K4H2SeSI2 (Pm); HSE06; calculated VBM–CBM gap 4.3 eV
3R-TaS2 (R3m), (0001) in-plane biaxial strain of -1%; rVV10; wavenumber of the lowest-lying optical phonon at the Brillouin zone centre (negative if imaginary) 219.6 cm-1
Sr2V2O7 (C2/m); PBEsol (remark: doubtful); electron effective mass 2.09 m0
Ga2Al3P4As (Imm2); TASK; calculated lowest direct band-gap energy E_dir 2.407 eV
GaAl4N2P3 (I-4m2), (001) in-plane biaxial strain of -1.2%; PBEsol; cell volume per atom 16 Å³ per atom
YNiSb (P63/mmc), on the lattice of YNiAs; mBEEF; total magnetic moment per atom 0.0 μB/atom
CoSn2 (I4/mcm); PBEsol; cell volume per atom 18 Å³ per atom [experiment: volume = 18.42 Å³/atom (diffraction)]
B4PAsSb2 (R3m), +1% uniaxial strain along [11-20]; HSE06; calculated VBM–CBM gap 1.0 eV
Co2AuCu (P4/mmm); TPSS; calculated VBM–CBM gap 0.0 eV
Ta3Ir4Cu (Pmmm); r2SCAN; wavenumber of the lowest-lying optical phonon at the Brillouin zone centre (negative if imaginary) 69.45 cm-1
Mg2Cd3S5 (R3m); rev-vdW-DF2; cell volume per atom 24 Å³ per atom
ordered Ba0.5Sr0.5O2 (Cmmm); r2SCAN+D3(BJ) (remark: doubtful: it includes the strain energy of another functional's geometry); energy relative to the composition-weighted average of BaO2 and SrO2 in their I4/mmm forms 34.06 meV atom⁻¹
Cd4SSeTe2 (P3m1); PET-MAD-S 1.6 (machine-learned potential); cell volume per atom 31 Å³ per atom
Pb4CdSTe4 (R-3m); MS-PBEl; electron effective mass 0.18 m0
RbLi2As (R-3m); vdW-DF2; stiffness matrix element C33 34.25 GPa; stiffness matrix element C44 4.59 GPa; Poisson's ratio (Voigt–Reuss–Hill average) 0.227
ordered In0.5Ga0.5S (P21/m), (010) in-plane biaxial strain of +2.4%; LDA; energy relative to the unstrained structure 4.006 meV atom⁻¹; direction-averaged in-plane stress σ_ip (positive for tension) 1.106 GPa
MgRuGa (Cmcm); PBEsol; electrical resistivity at 300 K 32 μΩ cm
SrMoO4 (I41/amd); PBEsol (remark: without LO-TO splitting); ω_max(Γ) 921 cm-1 [experiment: SrMoO4 (I41/a): highest zone-centre phonon = 886 cm⁻¹ (powder, FT-Raman)]
CsNCO (R3m); PBEsol; cell volume per atom 26 Å³ per atom
WMo2Ru5 (Fmm2); HSE06; heat of formation 0.0 eV per atom
L12 FePt3 (Pm-3m); LDA (remark: not the ground state); calculated VBM–CBM gap 0.0 eV
LiAg3I4 (I-42m), (001) in-plane biaxial strain of +1%; PET-OMAD-S (machine-learned potential); energy relative to the unstrained structure 0.305 meV atom⁻¹; direction-averaged in-plane stress σ_ip (positive for tension) 0.143 GPa
RbLiMgS2 (I-4m2); PBEsol; density 2.640 g/cm3; mean nearest-neighbor separation 2.668 angstrom; unit-cell edge length a 4.107 angstrom; cell parameter along the c axis 13.48 angstrom; ⟨d⟩ from the Rb site to its 20 NNs 3.820 angstrom
Ta3Ru4Cu (Pmmm), +4.5% uniaxial strain along [001]; PBEsol; cell volume per atom 15 Å³ per atom
Ga2BiSbO8 (Immm); TASK; hole effective mass (harmonic mean over directions) 1.388 m0
Zn2SbBr (I-42d); PBEsol; heat of formation -0.3 eV per atom
Al6As5Sb (P3m1), (0001) in-plane biaxial strain of -3%; HSE06; calculated VBM–CBM gap 0.6 eV
SrCaNCl (P-3m1); r2SCAN; cell volume per atom 21 Å³ per atom
GeSSe (Cc); r2SCAN (remark: without LO-TO splitting); ω_max(Γ) 384 cm-1
Zr2RuRh (Fm-3m); LDA; N(E) within ~0.2 eV of E_F 0.746 states/eV per atom; average band velocity magnitude at E_F 4.187 10⁵ m/s; Voigt–Reuss–Hill shear modulus 43.23 GPa; Young's modulus (Voigt–Reuss–Hill average) 121.0 GPa; stiffness matrix element C11 237.2 GPa; stiffness matrix element C12 180.7 GPa
ZrSn3Te5Se3 (P1); rev-vdW-DF2; N(E) within ~0.4 eV of E_F 0.535 states/eV per atom
TiIrP (P-62m); PET-MAD-S 1.6 (machine-learned potential); Voigt–Reuss–Hill shear modulus 91.65 GPa; Young's modulus (Voigt–Reuss–Hill average) 238.4 GPa; stiffness matrix element C11 388.4 GPa; stiffness matrix element C12 140.4 GPa; stiffness matrix element C13 142.0 GPa; stiffness matrix element C33 227.6 GPa